Simulation summary

- TiV in #221: DFT-PBEsol volume 15.0 A^3/atom
- Cs4InLiSn3 in #9: DFT (r2SCAN) volume 44.5 A^3/atom
- Gd2O5Sr2 in #63: DFT (r2SCAN) volume 15.9 A^3/atom
- O3Se2Te2 in #1: r2SCAN+rVV10 volume 20.0 A^3/atom
- FeSiTh in #109: DFT (r2SCAN) volume 20.3 A^3/atom
- Y2Pt2Te5 in R-3m: r2SCAN+rVV10 volume 28.8 A^3/atom
- Se5SnZn3 in #20: r2SCAN+rVV10 volume 24.7 A^3/atom
- Ni2O5ZnZr in #7: r2SCAN+U volume 10.5 A^3/atom
- AlTi2V in #225, no spin: DFT (r2SCAN) volume 15.6 A^3/atom
- AuS5SbTa in #12: r2SCAN+rVV10 volume 23.3 A^3/atom
- O4PdRu2 in #2: r2SCAN+U volume 12.0 A^3/atom
- IrTaO5 in P4/nmm: r2SCAN+rVV10 volume 13.0 A^3/atom
- Mg2MnSnO6 in P-1: r2SCAN+U+rVV10 volume 10.4 A^3/atom
- Fe2MnSb3 in #193: DFT (r2SCAN) volume 19.4 A^3/atom
- Cu4HfMg in #216: DFT (r2SCAN) volume 14.1 A^3/atom
- GaIn7P8 in #216: r2SCAN+rVV10 volume 24.8 A^3/atom
- Mn7SiO16 in Cmmm: r2SCAN+U volume 9.1 A^3/atom
- CuMoO3 in #15: DFT (r2SCAN) volume 15.4 A^3/atom
- BiNbO4 in Cc: DFT (r2SCAN) volume 18.2 A^3/atom; vs experiment: BiNbO4 (P-1): volume = 13.55 Å³/atom (diffraction)
- AgAuNb4Br4F24 in P-1: rev-vdW-DF2 volume 17.6 A^3/atom
- Ir3Mn2Zr in #164: DFT (r2SCAN) volume 15.3 A^3/atom
- hexagonal GST-225: r2SCAN+D4 volume 31.5 A^3/atom
- gallium(I) oxide in #7: DFT (r2SCAN) volume 15.8 A^3/atom
- Zn3InBi3 in P3: r2SCAN+rVV10 volume 26.6 A^3/atom
- Al2Si in P-3m1: DFT (r2SCAN) volume 15.1 A^3/atom
- CuO4Rb2V in #14: DFT (r2SCAN) volume 18.2 A^3/atom
- Fe2O4Pb in #82: hybrid DFT (HSE06) volume 16.6 A^3/atom
- BaIr2Ni2O12Rb3 in #160: DFT (r2SCAN) volume 13.7 A^3/atom
- Ge3In5 in #139: DFT (r2SCAN) volume 25.4 A^3/atom
- Au2SiTi in #63: DFT (r2SCAN) volume 16.3 A^3/atom
- Hg2O3Zn in #9: r2SCAN+rVV10 volume 14.8 A^3/atom
- FeGeTe3 in #29: r2SCAN+rVV10 volume 24.7 A^3/atom